First-principles data

Task: estimate the r2SCAN result for VZr₄C₄ (space group I4/m).
Answer: bulk modulus 184 GPa

Q: What does HISS give for MoZrSnSe₆ (space group P3m1)?
A: The theoretical band gap is 0.00 eV.

Task: estimate the PBEsol result for NiIr₂Ti (space group I4̄m2).
Answer: density of states within about 0.2 eV of the Fermi level 1.061 states/eV per atom and mean Fermi velocity 2.346 10⁵ m/s

Task: estimate the PET-OMat-S (machine-learned potential) result for V2Re2S3Te5 (space group P3m1) (remark: doubtful: it includes the strain energy of another functional's geometry).
Answer: formation energy -0.21 eV/atom

Q: What does r2SCAN give for ZnPb₂STe₂ (space group I4/mmm) (lattice fixed to that of Pb₂CdSTe₂)?
A: The theoretical smallest direct gap is 1.177 eV.

Q: What does PBEsol give for Ni₃CoRu₄ (space group Imm2) (pressurized to 10 GPa)?
A: The theoretical band gap is 0.00 eV.

Task: estimate the PET-OMat-S (machine-learned potential) result for Ni₉CrSc₂ (space group P4/mmm).
Answer: shear modulus (Hill average) 78.73 GPa, Young's modulus (Hill average) 202.4 GPa, elastic constant C11 229.2 GPa, elastic constant C12 118.5 GPa, elastic constant C13 122.6 GPa and elastic constant C33 227.9 GPa

Task: estimate the HSE06+D3(BJ) result for CdGeO₃ (space group R3̄c).
Answer: theoretical band gap 2.81 eV

Task: estimate the mBEEF result for CuFeSi (space group P6₃/mmc) (remark: not the ground state; doubtful: it includes the strain energy of another functional's geometry).
Answer: formation energy -0.01 eV/atom

Task: estimate the HSE06 result for Cu₅NiIr₄ (space group P3m1).
Answer: magnetic moment 0.20 μB/atom

Task: estimate the PBEsol+SOC result for AgEuTeF (space group P4/nmm) (+3% [110] uniaxial strain).
Answer: theoretical band gap 0.00 eV

Q: What does OFR2 give for MnCo3 (space group P-6m2) (remark: doubtful)?
A: The magnetic moment is 0.85 μB/atom.
As measured, Co0.75Mn0.25 (alloy, Fm-3m) has a saturation moment per atom of 0.5 μB (magnetisation).

Q: What does RS-DDH give for Ga5AlP5As (space group P3m1)?
A: The theoretical smallest direct gap is 1.750 eV.

Task: estimate the PBEsol result for Ba2Y2Ge2O (space group I4/mmm).
Answer: theoretical band gap 0.00 eV

Q: What does MS1 give for PbBa₄SeI₂ (space group P2/m) (remark: doubtful: it includes the strain energy of another functional's geometry)?
A: The formation energy is -1.57 eV/atom.

Task: estimate the r2SCAN result for stannite-type SnHgCu₂S₄.
Answer: volume 21.3 Å³/atom

Task: estimate the PET-OMat-S (machine-learned potential) result for Cr₈Nb (space group I4/mmm).
Answer: shear modulus (Hill average) 98.87 GPa, Young's modulus (Hill average) 255.8 GPa, elastic constant C11 380.8 GPa, elastic constant C12 116.3 GPa, elastic constant C13 118.6 GPa and elastic constant C33 388.4 GPa

Task: estimate the HSE12 result for BiTe (space group P6₃/mmc).
Answer: theoretical band gap 0.00 eV

Q: What does AM05 give for WRb₄O₅ (space group I4)?
A: The electron effective mass is 0.58 m_e.

Q: What does r2SCAN give for Ba2HfSe4 (space group P21/m) (+1.12% shear strain between [100] and [010])?
A: The energy relative to the unstrained cell is 0.036 meV/atom and the shear stress is 0.030 GPa.

Q: What does r2SCAN give for Ni₄Co₅ (space group I4/mmm)?
A: The magnetic moment is 1.29 μB/atom.

Q: What does WC give for AcLi₂NaP₂ (space group P3̄m1) (+1.6% [0001] uniaxial strain)?
A: The median energy of the optical transitions is 3.458 eV.

Q: What does r2SCAN+D3(BJ) give for C₁₀H₇N₃ (space group P1̄) ((010) biaxial strain, ε_∥ = +2.4%, ε_⊥ = 0)?
A: The energy relative to the unstrained cell is 0.979 meV/atom and the mean in-plane stress, positive in tension is 0.553 GPa.

Q: What does HSE06+D3 give for S (space group P3₂21)?
A: The electron effective mass is 0.98 m_e.

Task: estimate the PET-MAD-S 1.6 (machine-learned potential) result for In₇PAs₄Sb₂ (space group R3m).
Answer: volume 29.8 Å³/atom

Q: What does r2SCAN give for Zr₅Si₄ (space group R3̄m) (biaxial ε_∥ = +0.75%, (0001) plane)?
A: The lattice constant a is 3.991 Å, the lattice constant c is 39.89 Å, the density is 5.147 g/cm³, the mean distance to the nearest neighbour is 2.664 Å, the shortest distance from Si to its first shell of neighbours is 2.610 Å and the longest distance from Si to its first shell of neighbours is 2.763 Å.
When unstrained Zr5Si4 (P41212) is measured, the density is 5.682 g/cm³ (X-ray).

Task: estimate the HSE06 result for AlAgSr (space group P6̄2m) (lattice fixed to that of SrAgIn).
Answer: theoretical band gap 0.00 eV

Task: estimate the PBEsol result for ordered GeS₀.₅Se₀.₂₅Te₀.₂₅ (space group R3m) (ordering with R3m symmetry, 10% of pairs unlike) (remark: doubtful: it relaxed to a cell whose proportions differ from the given one's by over 8%).
Answer: formation energy -0.21 eV/atom

Q: What does PBEsol give for Ni₂PdPt₂Fe₅ (space group P4/mmm) (biaxial ε_∥ = -1.2%, (100) plane)?
A: The density of states within about 0.2 eV of the Fermi level is 0.731 states/eV per atom, the spin polarisation near the Fermi level is -49.29 %, the largest spin moment on one atom is 2.736 μB and the mean in-plane stress, positive in tension is -5.420 GPa.

Task: estimate the PBEsol result for Ti4Ir2Co4NiPtAl4 (space group I-42m) (+2% uniaxial strain along [001]).
Answer: density of states within about 0.4 eV of the Fermi level 0.646 states/eV per atom, spin polarisation near the Fermi level 14.07 %, largest spin moment on one atom 0.728 μB, energy relative to the unstrained cell 0.736 meV/atom and uniaxial stress, positive in tension 0.905 GPa

Q: What does PBEsol+DMFT give for Al₂Ru (space group Cmcm)?
A: The largest lasting moment of a d shell in the paramagnet is 0.092 μB, the largest instantaneous moment of a d shell is 1.386 μB and the mass enhancement of the quasiparticles is 1.121.

Task: estimate the BEEF-vdW result for Pd₂LaCaAs₂ (space group P3̄m1) ((0001) biaxial strain, ε_∥ = -2.25%, ε_⊥ = 0).
Answer: theoretical band gap 0.00 eV